Simulation summary

Crystal; Symmetry; System; Functional; Remark; Result; measured
trigonal yttrium scandium aluminum nitride (YScAlN3); P3m1; -; PBEsol; doubtful: the gap is so narrow that the bands may be inverted; me* 0.26 m0; -
WZ indium phosphide; -; -; PBE+D3; -; me* 0.05 m0; InP (P63mc): electron mass 0.078 m_e (nanostructure, along c, magneto-photoluminescence up to 29 T)
tetragonal zinc selenide; P4/nmm; ε_biax = -1.5% in the (001) plane; PBE+D3(BJ); -; volume per atom 21 Å³/atom; unstrained ZnSe (F-43m): volume 22.76 Å³/atom (diffraction)
rhombohedral lithium tantalum niobium oxide (Li2TaNbO6); R3; -; PET-MAD-S 1.6 (machine-learned potential); -; volume per atom 10 Å³/atom; -
fluorite-type lanthanum dihydride; Fm-3m; -; LDA; -; "D(E) averaged from about 0.2 eV below to about 0.2 eV above EF 0.314 states/eV per atom; avg. Fermi velocity vF 5.121 10⁵ m/s; Voigt–Reuss–Hill shear modulus 32.17 GPa; Young's modulus (Voigt–Reuss–Hill average) 83.67 GPa; C11 93.87 GPa; C12 57.93 GPa"; -
InF3; Pm-3m; -3% biaxial strain in the (110) plane, other dimensions held; PBE; -; "mean nearest-neighbour distance 2.049 Å; shortest center-to-vertex distance in the In coordination polyhedron 2.034 Å; distance from In to its farthest first-shell neighbor 2.065 Å"; -
hexagonal ordered W0.5Mo0.5Se2; P-6m2; -; GFN1-xTB (tight binding); -; volume per atom 19 Å³/atom; -
GeHf2O6; C222; +1.5% biaxial strain in the (100) plane, other dimensions held; PBE; -; theoretical smallest valence-to-conduction band gap at the same k-point 4.373 eV; -
tetragonal intermetallic Ca3In2; P4/mbm; in the Ca3Hg2 lattice; PBE; -; "mean nearest-neighbour distance 3.203 Å; average distance from the In site to its 9 nearest neighbors 3.288 Å"; -
SbAl3P3As; Pmm2; -; PBE; -; D(E) averaged from about 0.2 eV below to about 0.2 eV above EF 0.223 states/eV per atom; -
cubic cobalt aluminide; Pm-3m; in the RhAl lattice; rSCAN; doubtful; total magnetic moment per atom 0.3 μB/atom; -
rhombohedral germanium dioxide; R32; -; rigid-ion Morse (force field); -; "Voigt–Reuss–Hill shear modulus 16.03 GPa; Young's modulus (Voigt–Reuss–Hill average) 43.53 GPa; C11 51.13 GPa; C12 29.00 GPa; C13 64.70 GPa; C33 190.9 GPa"; "GeO2 (amorphous): Young's modulus 43.1 GPa; GeO2 (amorphous, vitreous): shear modulus 18.9 GPa (77 K)"